First-principles data

[rev-vdW-DF2] Li2MgB3 (space group P63/mmc): energy of formation = -0.10 eV/atom
[HSEsol] Be2TeSe (space group P-4m2): energy of formation = -0.69 eV/atom
[r2SCAN] Mg₆WO₈ (space group Cmmm): energy of formation = -2.74 eV/atom
[r2SCAN] Sc₂InAl₅ (space group P4/mmm): energy of formation = -0.43 eV/atom
[PBEsol] NiGa (space group P6/mmm): energy of formation = -0.43 eV/atom; vs measured: NiGa (Pm-3m): formation enthalpy -89.81 kJ/mol (powder, 298 K, direct synthesis calorimetry)
[r2SCAN] MgTi₂O₄ (space group R3m): energy of formation = -3.10 eV/atom
[r2SCAN] Gd2Fe3Ni7 (space group R3m): energy of formation = -0.12 eV/atom
[r2SCAN] TbPoF (space group P2₁3): energy of formation = -2.67 eV/atom
[r2SCAN] Ti5Sn2H8 (space group P4/mmm): energy of formation = -0.47 eV/atom
[r2SCAN] Mn₂CoIr₆Ga₂Ge (space group Immm): energy of formation = -0.36 eV/atom
[r2SCAN] Ga₄BiSb₃ (space group P-43m): energy of formation = -0.18 eV/atom
[HSE06] LiCuSn₂Te₂Se (space group R3m): energy of formation = -0.47 eV/atom
[r2SCAN+rVV10] (NO)(PF₆) (space group R3m): energy of formation = -2.12 eV/atom
[r2SCAN] CaSi(BO3)2 (space group R-3): energy of formation = -2.90 eV/atom
[r2SCAN+U] MgRh₂TiO₆ (space group R3): energy of formation = -2.08 eV/atom
[r2SCAN+rVV10] CsKI₂ (space group P4/nmm): energy of formation = -1.70 eV/atom
[r2SCAN] GaN (space group R3m): energy of formation = -0.65 eV/atom; vs measured: GaN (P63mc): formation enthalpy -37.7 kcal/mol, or -0.817 eV/atom (standard heat of formation extracted from N2 equilibrium pressure curve, equilibrium N2 pressure)
[r2SCAN+rVV10] RhIrS₃ (space group R-3): energy of formation = -0.58 eV/atom
[r2SCAN+rVV10] Li₂IrSb (space group F-43m): energy of formation = -0.46 eV/atom
[r2SCAN] MgAgGa (space group Pnma): energy of formation = -0.14 eV/atom
[PBEsol] Fr2Rb2Se (space group R-3m): energy of formation = -0.57 eV/atom
[r2SCAN+U] AcNpO₄ (space group R-3m): energy of formation = -3.54 eV/atom
[r2SCAN+rVV10] PtS2 (space group R-3m): energy of formation = -0.43 eV/atom; vs measured: PtS2 (P-3m1): formation enthalpy -108.8 kJ/mol
[r2SCAN] ReOs₃ (space group P6₃/mmc): energy of formation = -0.09 eV/atom